First-principles data

The (10-10) surface of wurtzite AlN (P63mc) (8.1 Å film) was studied in HSE06@PBE, where its calculated minimum vertical band gap equals 3.848 eV. Experimentally, bulk AlN (wurtzite, P63mc) has a band gap of 6.23 eV (direct).

Within HSE06@PBE, the (11-20) surface of BaAg2S2 (P-3m1) (4.4 Å film) is found to have a calculated minimum vertical band gap of 2.267 eV.

A sheet of BiSb5Se3Te6 (Cm) (2 layers) was studied in revPBE+D3(BJ), where its calculated minimum vertical band gap equals 0.464 eV.

the In3PAsSb (010) surface (Imm2, orthorhombic) (slab thickness = 8.7 Å) was studied in PBEsol+D3(BJ), where its calculated minimum vertical band gap equals 0.725 eV.

Within HSE06@PBE, the (11-20) surface of InAlN2 (P3m1) (8.3 Å film) is found to have a calculated minimum vertical band gap of 1.875 eV. When Al0.5In0.5N (alloy, wurtzite, P63mc) is measured, the optical gap is 2.56 eV (film, sputtered on sapphire, degenerate n-type 10^20-10^21 cm-3, Burstein-Moss shifted).

Within LAK, the (010) surface of InGaAl2Sb4 (Cm) (6.6 Å film) is found to have a calculated minimum vertical band gap of 0.459 eV.

A (100) slab of silver tetrathiophosphate (Ag3PS4) (Pmn2_1, orthorhombic) (slab thickness = 11.3 Å) was studied in PBE0@PBE, where its calculated minimum vertical band gap equals 3.638 eV. In the lab, bulk Ag3PS4 (Pmn21) shows a band gap of 2.43 eV (powder, diffuse reflectance).

the ordered Sn0.5Si0.5O2 (100) surface (I-4, tetragonal) (slab thickness = 5.3 Å) was studied in HSEsol, where its calculated minimum vertical band gap equals 4.370 eV.

the zincblende aluminium phosphide (110) surface (F-43m, cubic) (slab thickness = 17.4 Å) was studied in HSE06, where its calculated minimum vertical band gap equals 2.299 eV. In experiments on bulk AlP (zincblende, F-43m), the smallest direct gap is 3.62 eV (300 K, excitonic gap, photoluminescence).

Within HSE06@PBE, PAsO4 (Pnma, orthorhombic) is found to have a calculated minimum vertical band gap of 6.511 eV.

Within HSE06@PBE, the ordered Mg0.5Zn0.5O (100) surface (Pmn2_1, orthorhombic) (slab thickness = 4.9 Å) is found to have a calculated minimum vertical band gap of 4.019 eV. Experiment gives Mg0.5Zn0.5O (alloy, P63mc) a band gap of 4.5 eV (film).

A slab cut parallel to the (001) plane of lithium iodide (LiI) (ca. 15 Å thick, outermost lithium exchanged for silver) was studied in HSE06@PBE, where its calculated minimum vertical band gap equals 3.535 eV.

Within PBE+D3, the hexagonal indium(III) nitride (11-20) surface (slab thickness = 5.4 Å) is found to have a calculated minimum vertical band gap of 0.373 eV. When bulk InN (P63mc) is measured, the band gap is 0.7 eV (photoluminescence).

Within PBE, the InGaAlAs3 (11-20) surface (P3m1, trigonal) (slab thickness = 6.2 Å) is found to have a calculated minimum vertical band gap of 0.611 eV.

Within revPBE, the GeSiN2O (001) surface (P2_1, monoclinic) (slab thickness = 14.4 Å) is found to have a calculated minimum vertical band gap of 3.086 eV.

Within HSEsol, the GeSc2Se2Te2 (100) surface (Imm2, orthorhombic) (slab thickness = 8.4 Å) is found to have a calculated minimum vertical band gap of 1.039 eV.

Within HSE06@PBE, a sheet of In4Se3S (C2/m) (1 layer) is found to have a calculated minimum vertical band gap of 2.447 eV.

The (10-10) surface of wurtzite AlAs (P63mc) (13.9 Å film) was studied in HSE03, where its calculated minimum vertical band gap equals 2.156 eV. Experiment gives bulk AlAs (zincblende, F-43m) a smallest direct gap of 3.02 eV (300 K, earlier measurement quoted from literature).

Within HSE06@PBE, MgHgZnTe3 (P3m1, trigonal) is found to have a calculated minimum vertical band gap of 1.250 eV.

The (010) surface of ZnAs (Pbca) (7.3 Å film) was studied in HSE06@PBE, where its calculated minimum vertical band gap equals 1.752 eV.

Within LDA, the ferroelectric orthorhombic zirconium oxide (010) surface (slab thickness = 5.1 Å) is found to have a calculated minimum vertical band gap of 3.338 eV. Experiment gives bulk ZrO2 (monoclinic, P21/c) a smallest direct gap of 5.3 eV (electron energy loss spectroscopy).

Within PBEsol, a slab cut parallel to the (001) plane of barium orthostannate (Ba2SnO4) (around 13 Å in thickness) is found to have a calculated minimum vertical band gap of 2.912 eV.

A 2D sheet of ordered In0.5Ga0.5Se (Pmn2_1, orthorhombic) (layer count 1) was studied in HSE06@PBE, where its calculated minimum vertical band gap equals 2.544 eV.

rutile titania (P4_2/mnm, tetragonal) was studied in HSE06, where its calculated minimum vertical band gap equals 3.311 eV. In experiments on it, the smallest direct gap is 3.2 eV (rutile).

Within HSE06@PBE, wurtzite SnC (P63mc) is found to have a calculated minimum vertical band gap of 1.781 eV.

A (11-20) film of Ga2AsSb (about 8 Å thick ({110} on the underlying cubic axes)) was studied in PBEsol+D3(BJ), where its calculated minimum vertical band gap equals 1.006 eV.

Within PBEsol, the rocksalt zinc(II) oxide (110) surface (slab thickness = 6.0 Å) (remark: doubtful: the gap is so narrow that the bands may be crossed or inverted) is found to have a calculated minimum vertical band gap of 0.036 eV. In experiments on bulk ZnO (P63mc), the band gap is 3.37 eV (300 K).

the Cu2CdTiS4 (100) surface (I-42m, tetragonal) (slab thickness = 10.9 Å) was studied in PBEsol, where its calculated minimum vertical band gap equals 0.884 eV.

The (11-20) surface of α-NaAlO2 (R-3m) (7.2 Å film) was studied in optB86b-vdW, where its calculated minimum vertical band gap equals 2.717 eV.

Within r²SCAN, lonsdaleite (carbon) (P6_3/mmc, hexagonal) is found to have a calculated minimum vertical band gap of 5.169 eV. Measurements on C (diamond, Fd-3m) find a smallest direct gap of 7.35 eV.

Cu2GaAlO4 (P-3m1) was studied in r²SCAN, where its calculated minimum vertical band gap equals 2.614 eV.

the B4N3P (010) surface (Cm, monoclinic) (slab thickness = 3.9 Å) was studied in PBEsol, where its calculated minimum vertical band gap equals 0.652 eV.